First-principles data

Crystal, Symmetry, System, lab value, Functional, Remark, Result
D022 TiAl3, #139, -, -, GGA-PBEsol, without LO-TO splitting, ω_max(Γ) 350 cm-1
In3Ga3WO12, #146, -, -, GGA-PBE, -, CBM effective mass 0.28 m_e
CuAlSn2O6, #25, -, -, r²SCAN, doubtful: it includes the strain energy of another functional's geometry, enthalpy of formation -1.6 eV per atom
ScZnInC2, #115, -, -, WC, -, calculated direct band gap 0.225 eV
LaFeSe3, #221, -, -, HSE03, -, maximum local spin moment 3.761 Bohr magnetons
WRu, #65, in the WMo lattice, -, PET-MAD-S 1.6 (machine-learned potential), -, lowest zone-centre optic mode frequency (negative when imaginary) -70.58 cm-1
In3Ga2AlN6, Cm, +0.5% uniaxial strain along [001], -, SevenNet-0 (machine-learned potential), -, cell volume per atom 14 Å³/atom
Zr3NbC4, #166, -1% isotropic strain within the (0001) plane, -, SevenNet-0 (machine-learned potential), -, strain-induced change in total energy 3.455 meV per atom; mean in-plane stress (negative in compression) -4.367 GPa
wurtzite InSb, P63mc, -, InSb (F-43m): volume 33.98 Å³/atom (diffraction), GGA-PBEsol, -, cell volume per atom 35 Å³/atom
IrNiSi4, #166, -, -, GGA-PBE, -, DOS within ~0.2 eV of EF 0.227 states/eV per atom
cubic SrTiO3, -, +1.5% biaxial (001) strain at constant perpendicular cell length, -, GGA-PBEsol, -, strain-induced change in total energy 6.681 meV per atom; mean in-plane stress (negative in compression) 6.186 GPa
TaNb3N4, Pmm2, -, -, HSE06@PBE, -, calculated direct band gap 1.278 eV
rock-salt YSe, -, +2.4% biaxial (001) strain at constant perpendicular cell length, -, LDA, -, DOS within ~0.2 eV of EF 0.500 states/eV per atom; Fermi-surface average of vF 8.250 10⁵ m/s; strain-induced change in total energy 18.52 meV per atom; mean in-plane stress (negative in compression) 5.270 GPa
HfTaV4, #166, -, -, GGA-PBE, -, enthalpy of formation 0.0 eV per atom
Ti2NbTa2C5, R3m, -, -, GGA-PBE, -, cell volume per atom 11 Å³/atom
InGaO3, R32, -1.5% biaxial strain in the (11-20) plane, -, PET-OMAD-S (machine-learned potential), -, strain-induced change in total energy 4.346 meV per atom; mean in-plane stress (negative in compression) -4.331 GPa